TASK run on tetragonal AlKO4Si (I-4), neutral Al vacancy, 28-atom supercell finished: net spin moment of the cell = 3 μB, largest spin moment on one atom = 0.535 μB
DFT-r2SCAN run on AsPdRh, (100)-oriented slab, thickness ≈ 8 Å, indices referred to the ordered cell finished: density of states within about 0.2 eV of the Fermi level = 0.489 states/eV per atom
HSE06+D3 run on monoclinic ordered Al0.25In0.75Br3 (C2) finished: volume = 31.6 Å³ per atom
r²SCAN+rVV10 run on monoclinic Ag2Cu7 (C2/m), neutral Cu vacancy (next to 3 Ag and 9 Cu), 27-atom supercell finished: density of states within about 0.4 eV of the Fermi level = 0.286 states/eV per atom
PET-OMat-S (machine-learned potential) run on L12 TbTl3 (remark: not the ground state) finished: volume = 27.3 Å³ per atom [observed: volume 25.66 Å³/atom (diffraction)]
DFT-PBEsol run on Fr2Na3I5 (C2/m) finished: bulk modulus = 13 GPa
mBEEF run on tetragonal Ge2InPd7 (I4/mmm) (remark: doubtful: it includes the strain energy of another functional's geometry) finished: energy of formation = -0.60 eV per atom
DFT-r2SCAN run on tetragonal IrO4Rb4 (I4/m) (remark: not the ground state) finished: largest spin moment on one atom = 1.366 μB
DFT-HSE06 run on orthorhombic AuCu2La4Ru (Pmm2) finished: theoretical band gap = 0.00 eV
DFT (LDA) run on CdGaAsS (R3m), (11-20) surface, 16.2 Å film finished: theoretical smallest direct gap = 0.974 eV
DFT-r2SCAN run on orthorhombic germanium dioxide (GeO2) (Pna21), (010) facet, 14.3 Å thick layer finished: ionization potential = 8.18 eV
DFT-PBEsol run on tetragonal Co4NiSi10 (I4/mmm) finished: elastic constant C33 = 262.7 GPa, elastic constant C44 = 105.7 GPa, Poisson's ratio (Hill average) = 0.314
DFT-r2SCAN run on cubic AuBiSr (F-43m), neutral Sr vacancy, vs. pure elements, 24 atoms/cell finished: defect formation energy = 3.11 eV
MACE-MPA-0 (machine-learned potential) run on monoclinic Ba4Bi2O (P21/m), neutral Bi vacancy (11-fold site), vs. pure elements, 28 atoms/cell finished: defect formation energy = 2.40 eV
DFT-r2SCAN run on monoclinic AsCdPPb (Cc), (010) facet, 8.6 Å thick layer finished: surface energy = 0.53 J/m²
DFT-PBEsol run on orthorhombic magnesium orthosilicate (Mg2SiO4) (Cmc21), As substitutional on Si, 1 in every 6 substituted finished: theoretical gap between filled and empty levels = 0.000 eV
DFT-r2SCAN run on tetragonal MoV (P4/nmm), (001) facet, 12.2 Å thick layer finished: work function = 3.99 eV
AK13 run on tetragonal ReSSe (I-4m2), N substitutional on S, 1 in every 8 substituted (remark: doubtful) finished: net spin moment of the cell = 0.330 μB, largest spin moment on one atom = 0.055 μB
SevenNet-0 (machine-learned potential) run on monoclinic indium germanate, B substitutional on Ge, 1 in every 6 substituted finished: substitution energy = 0.39 eV
DFT-HSE06 run on monoclinic CaLaSr2Te4 (P2/m) finished: density of states within about 0.4 eV of the Fermi level = 0.270 states/eV per atom, shear modulus (Hill average) = 24.21 GPa, Young's modulus (Hill average) = 60.71 GPa, highest zone-centre vibration of the computed cell = 173.4 cm⁻¹, Poisson's ratio (Hill average) = 0.254, longitudinal speed of sound in a polycrystal = 3.783 km/s
DFT-HSE06 run on monoclinic ordered Rb0.4Na0.6Br (C2/m), neutral Br vacancy (next to 4 Na), vs. pure elements, 30 atoms/cell (remark: doubtful: it includes the strain energy of another functional's geometry) finished: defect formation energy = 4.15 eV
DFT-HSE06 run on orthorhombic Nb5W (Cmmm), neutral antisite W on the Nb sublattice (next to 8 Nb), 24-atom supercell finished: density of states within about 0.4 eV of the Fermi level = 0.992 states/eV per atom
PBEsol+DMFT run on CsMoTeO6 (P312) finished: largest lasting moment of a d shell in the paramagnet = 0.359 μB, largest instantaneous moment of a d shell = 1.593 μB, mass enhancement of the quasiparticles = 1.582
optB86b-vdW run on L12 GeNi3, Bi substitutional on Ge, 1 in every 8 substituted (remark: doubtful: it includes the strain energy of another functional's geometry) finished: substitution energy = 1.98 eV